DFT results

NbTe2I2 [P-1] by HSE06+D3 => theoretical band-gap energy 0.95 eV
Au2CuCsS2 [P-31m] by HSE06 => theoretical smallest direct gap 2.96 eV
BaZnOS [Cmcm] by r2SCAN => average volume per atom 19.5 Å3/atom; vs experimental value: volume = 19.47 Å³/atom (240 K, diffraction)
Li3BiO3 [P-3] by r2SCAN+D4 => average volume per atom 13.6 Å3/atom; vs experimental value: Li3BiO3 (P-1): volume = 12.51 Å³/atom (diffraction)
scandium orthoaluminate perovskite [Pnma], compare: mixture by LDA against the same mixture => energy above the competing phase assemblage in the local-density approximation 3 meV atom⁻¹
tetragonal zirconium(IV) oxide by r2SCAN => self-trapping energy E_ST of a hole 0.48 eV, single-particle level of the hole polaron measured from the VBM 1.84 eV
Hf(SeO3)2 [Pa-3] by r2SCAN => average volume per atom 17.6 Å3/atom
AlZn [R-3m] by r2SCAN => formation enthalpy 0.03 eV per atom